PbSn4GeSe6 (C2/m, no. 12) by r²SCAN → volume 26.9 Å³ per atom
boron phosphide (P6_3/mmc, no. 194) by rev-vdW-DF2 → volume 16.0 Å³ per atom [observed: BP (F-43m): volume = 11.77 Å³/atom (diffraction)]
cadmium tetraphosphide (P2_1/c, no. 14) by PBEsol → volume 20.1 Å³ per atom [observed: volume = 20.67 Å³/atom (diffraction)]
NbHf2SiO8 (Cmm2, no. 35) by MACE-MPA-0 (machine-learned potential) → volume 11.4 Å³ per atom
Ge3Si11 (Imm2, no. 44), at p = 1.5 GPa by Tersoff (force field) → volume 20.2 Å³ per atom
CdHgTe2 (P3m1), -1% uniaxial strain along [11-20] by PET-OMAD-S (machine-learned potential) → volume 34.3 Å³ per atom
NbTaP2 (P-6m2, no. 187) by PBEsol → volume 15.5 Å³ per atom
AgAu5 (P2/m, no. 10) by PBE → volume 17.9 Å³ per atom
SnPbLa2O6 (R-3, no. 148) by LDA → volume 15.3 Å³ per atom
bcc potassium metal by PBEsol → volume 70.7 Å³ per atom [observed: volume = 75.62 Å³/atom (diffraction)]
AlInCu2O4 (R-3m, no. 166), uniaxially strained by +2% along [0001] by PBEsol → volume 11.8 Å³ per atom
Hf2FeKO6 (Amm2, no. 38) by MACE-MPA-0 (machine-learned potential) (remark: not the ground state) → volume 14.1 Å³ per atom
Al3GaPAs3 (Cm, no. 8), uniaxially strained by +0.8% along [010] by GFN1-xTB (tight binding) → volume 22.1 Å³ per atom
WC-type niobium mononitride, -0.8% (10-10) biaxial strain by PET-OMat-S (machine-learned potential) → volume 11.0 Å³ per atom [observed: unstrained NbN (P-6m2): volume = 10.44 Å³/atom (diffraction)]
delta′-Al3Li by r²SCAN → volume 16.0 Å³ per atom
lithium zinc thiophosphate (I-4, no. 82), at p = 1 GPa by PBE → volume 21.3 Å³ per atom [observed: LiZnPS4 (I-4) at ambient pressure: volume = 20.96 Å³/atom (diffraction)]
niobium monocarbide (P6_3/mmc, no. 194) by PBEsol → volume 11.6 Å³ per atom [observed: NbC (Fm-3m): volume = 11.16 Å³/atom (diffraction)]
SrPd2Sb2 (I4/mmm), at 8 GPa by LDA → volume 21.0 Å³ per atom
Al5PAs4 (I-4, no. 82) by MACE-MPA-0 (machine-learned potential) → volume 22.8 Å³ per atom
Ni3Pb2S2 (R-3m), -2% biaxial strain in the (0001) plane by r²SCAN → volume 17.5 Å³ per atom [observed: unstrained Ni3Pb2S2 (R-3m): volume = 17.51 Å³/atom (diffraction)]
Cr3SnNa2O8 (P6_3mc, no. 186) by PBE+U → volume 11.7 Å³ per atom
SnSi4Ge5 (Cm), +3% uniaxial strain along [001] by GFN1-xTB (tight binding) → volume 24.3 Å³ per atom
face-centered cubic platinum by AM05 → volume 14.9 Å³ per atom [observed: volume = 15.08 Å³/atom (diffraction)]
Pb2HfSnO6 (I4/m), at 8 GPa by PET-MAD-S 1.6 (machine-learned potential) → volume 13.1 Å³ per atom
V3Ag2S6Te (P-62m, no. 189), uniaxially strained by +2.4% along [1-100] by PBEsol → volume 17.2 Å³ per atom [observed: unstrained V3Ag2S6Te (P-62m): volume = 17.74 Å³/atom (293 K, diffraction)]
LiBiNb2O6 (P4/mmm) by SevenNet-l3i5 (machine-learned potential) → volume 13.2 Å³ per atom
In2Au2O3Se3 (C2) by PBE → volume 19.9 Å³ per atom
TaW2N3 (P-6m2), +1% biaxial strain in the (0001) plane by PBE → volume 10.7 Å³ per atom
SbAgSn2Al2 (P-6m2, no. 187), at p = 6 GPa by PBE+D3 → volume 20.8 Å³ per atom
FePt2Ni (P4/mmm), -2.4% uniaxial strain along [001] by MACE-MPA-0 (machine-learned potential) → volume 13.7 Å³ per atom
Cd3Zn3STe5 (Cm), -0.5% biaxial strain in the (001) plane by Stillinger-Weber (force field) → volume 29.2 Å³ per atom
wurtzite aluminium phosphide (P6_3mc, no. 186) by PBEsol → volume 20.5 Å³ per atom